Computed values

Formula; Symmetry; Case; Functional; Remark; Result; lab value
Fe₂TiO₅ (ferric titanate); No. 63; -; r2SCAN+U; -; V/N 11 A^3/atom; volume = 11.32 Å³/atom (diffraction)
CaO₂V; No. 141; -; r2SCAN+U; -; "largest site-resolved magnetic moment 2.21 μB; magnetization 0.00 T; energy of the lowest non-ferromagnetic order relative to the ferromagnetic state -109 meV per magnetic atom"; -
BaCa₂O₃; No. 164; (10-12) slab; r²SCAN; -; E_surf 0.5 J m⁻²; -
wolframite indium tantalate; No. 13; (010) slab; r²SCAN; -; E_surf 1.0 J m⁻²; -
Ti2AlSi3; Amm2; -; r²SCAN; -; V/N 15 A^3/atom; -
yavapaiite-type BaGeO₈P₂; -; -; r2SCAN0; -; formation energy from the elements -2.6 eV per atom; -
MnO₇TeV₂; No. 2; -; r2SCAN+U; -; calculated min. direct gap 1.44 eV; -
monoclinic gallium(III) sulfide; No. 9; -; G₀W₀@HSE06; -; "lowest direct HSE06+G0W0 bandgap 3.60 eV; minimum direct gap minus fundamental gap (G0W0 on HSE06) 0.00 eV"; band gap = 2.8 eV
NdSb₃Te₆; No. 160; -; r2SCAN+rVV10; -; formation energy from the elements -0.5 eV per atom; -
half-Heusler MgCuSb; F-43m; (100) surface; r²SCAN; -; work function Φ 4.0 eV; -
B₆Hf₂Zr; No. 191; -; the RPA on formation and cohesion (on r2SCAN's orbitals); from hcp Zr; compound formation energy from RPA total energies -1.036 eV per atom; -
thortveitite (Sc2Si2O7); C2/m; no spin; r²SCAN; -; "shear modulus G 78.3 GPa; Young's modulus (Y) 204 GPa"; Sc2Si2O7 (beta (type C), C2/m): Young's modulus = 229 GPa (ceramic, 300 K, nanoindentation)